cubic rubidium selenide / GW (G₀W₀@PBE) / calculated electronic band gap: 3.31 eV
LiI (space group Fm-3m), at 2 GPa / r2SCAN / atomic volume: 25.3 A^3/atom [measured: LiI (Fm-3m) at ambient pressure: volume 27.00 Å³/atom (diffraction)]
LaAgPb5 (space group P4/mmm), +0.75% biaxial strain parallel to (001) / PBEsol / cell length a: 5.035 Å / lattice parameter c: 7.948 Å / volumetric mass density: 10.57 g/cm3 / ⟨dNN⟩: 3.126 Å / minimum first-shell distance around La: 3.438 Å / d_max from La to its first coordination shell: 3.974 Å
TaVN2 (space group P-6m2), +1% biaxial strain parallel to (0001) / r2SCAN / cell length a: 2.887 Å / lattice parameter c: 5.507 Å / volumetric mass density: 10.86 g/cm3 / ⟨dNN⟩: 2.140 Å / minimum first-shell distance around V: 2.117 Å / d_max from V to its first coordination shell: 2.117 Å